Computed values

Compound; Space group; System; Theory; Volume [Å³ per atom]; expt.
Ir5 Ni1; No. 123; biaxial ε∥ = -2%, (110) plane; vdW-DF; 14.1; -
C3 Ge2; No. 74; -; PET-OMAD-S (machine-learned potential); 11.7; -
Mg1 O1 Sc2; No. 166; -; optB86b-vdW; 17.1; -
FrNa2AsS4; I-42m; -; PET-MAD-S 1.6 (machine-learned potential); 29.5; -
Ca1 O6 Sr1 Ti2; No. 44; -; MACE-MPA-0 (machine-learned potential); 11.9; -
P1 Rb1 Zn1; No. 194; -; MACE-MPA-0 (machine-learned potential); 27.5; -
Cd2 O1 Te1; No. 122; -; SevenNet-l3i5 (machine-learned potential); 24.7; -
Cs2 Li1 Na1 Se4 Zn2; No. 21; -; PBEsol; 26.2; -
Cs2NaRhF6; Fm-3m; +1.5% biaxial strain in the (001) plane; PBEsol; 16.7; -
C1 N2 O2 Y2; No. 164; biaxial ε∥ = +1.5%, (0001) plane; r²SCAN; 14.2; -
Cu2 Hf3; No. 139; at a pressure of 4 GPa; r2SCAN+rVV10; 17.1; -
Al2 Mo1; No. 10; -; PBEsol; 15.2; -
Ag1 As3 O6; No. 10; -; PBEsol; 13.2; -
Ca2Ag; I4/mcm; -; PET-OMat-S (machine-learned potential); 31.4; -
Ba1 Bi1 Br1 Mg1; No. 166; -; optB88-vdW; 35.8; -
Cr3 Sb8 W1; No. 89; biaxial ε∥ = -1.2%, (110) plane; PET-OMat-S (machine-learned potential); 20.3; -
Be2 Cd1 Hg1 Te4; No. 156; -; PET-OMat-S (machine-learned potential); 29.3; -
Pb1 Se2; No. 140; biaxial ε∥ = -0.75%, (001) plane; LDA; 25.1; -
A15 V₃Pt; -; biaxial ε∥ = +2.4%, (001) plane; HSE06; 14.0; unstrained V3Pt (Pm-3n): volume = 13.95 Å³/atom (diffraction)
Rb4H4TeSSe2; Cm; -; HSE12s; 30.8; -
Li1 Ta2; No. 11; -; LDA; 16.9; -
S1 Te1 W1; No. 160; biaxial ε∥ = +2%, (0001) plane; BEEF-vdW; 23.9; -
beta-Nb₂N; -; -; PBEsol; 13.2; -
Rh1 Sn2; No. 225; biaxial ε∥ = +1%, (001) plane; r²SCAN; 21.5; unstrained Rh1 Sn2 (I4/mcm): volume = 19.37 Å³/atom (diffraction)
Ba3SrNb2O9; P-3m1; -1.2% biaxial strain in the (0001) plane; r²SCAN; 15.5; unstrained Ba3SrNb2O9 (P63/mmc): volume = 16.33 Å³/atom (diffraction)
Hg5 S1 Se1 Te3; No. 160; +2% [0001] uniaxial strain; Stillinger-Weber (force field); 30.9; -
TaNbN; P4/nmm; -; PBEsol; 12.9; -
Cd1 Se2 Te1 Zn2; No. 36; -; r²SCAN; 26.4; -
Ba1 Hf2 La1 O6; No. 123; -; HSE06; 14.2; -
Al1 B2 N3; No. 119; at a pressure of 6 GPa; r²SCAN; 7.2; -
Al1 Cu1 S2; No. 166; -; r²SCAN; 18.5; Al1 Cu1 S2 (I-42d): volume = 18.38 Å³/atom (diffraction)
CdZn4O5; R3m; -; r²SCAN; 12.6; -